Calculated properties

rhombohedral CrBr$_3$ | hybrid DFT (HSE06) | computed direct gap E$_g$^dir: 3.09 eV [experimental value: optical gap 1.68 eV (4.2 K, optical absorption)]
C6H18F4O2P2Si (space group P21/c) | r2SCAN+rVV10 shifted to the HSE06 gap | lowest photon energy with direct absorption coefficient α$_{dir}$ ≥ 1 μm⁻¹: 8.52 eV | computed absorption onset energy minus bandgap: 0.37 eV | lowest photon energy with direct absorption coefficient α$_{dir}$ ≥ 10 μm⁻¹: 8.94 eV | α at 589 nm (direct transitions only): 0.00 per μm | maximum theoretical PV efficiency for a 0.5-micrometer-thick absorber (direct absorption only): 0.0 %